DFT results

HSE03 run on monoclinic Sr₂CaZr₃N₆ (space group C2/m) finished: volume = 14.1 Å³ per atom
GGA-PBEsol run on tetragonal AuB (space group I4/mmm) finished: volume = 14.1 Å³ per atom
r²SCAN run on cubic spinel zinc indate finished: volume = 12.7 Å³ per atom
HSE06 run on CuNiGe3O8 (space group Cm) finished: volume = 10.3 Å³ per atom
TPSS run on rhombohedral ScCoH₆ (space group R3̄m) finished: volume = 6.4 Å³ per atom
PET-MAD-S 1.6 (machine-learned potential) run on tetragonal BaCaIn₂Al₂Te₈ (space group P422), -1% (001) biaxial strain finished: volume = 35.2 Å³ per atom
GGA-PBEsol run on orthorhombic Sr₂CdO₃ (space group Immm) finished: volume = 15.4 Å³ per atom
PET-OMAD-S+D3(BJ) (machine-learned potential) run on trigonal ZnTe (zinc telluride) (space group P3̄m1) finished: volume = 25.6 Å³ per atom [observed: ZnTe (F-43m): volume 28.22 Å³/atom (diffraction)]
r²SCAN run on rock-salt magnesium selenide finished: volume = 20.4 Å³ per atom
r²SCAN+SOC run on monoclinic CsRbTlInTe₂ (space group Pm) finished: volume = 43.5 Å³ per atom
HSE06 run on IrB (space group P-6m2) finished: volume = 10.6 Å³ per atom
HSE06 run on tetragonal CaOsPtSi₂ (space group I4̄m2) finished: volume = 16.8 Å³ per atom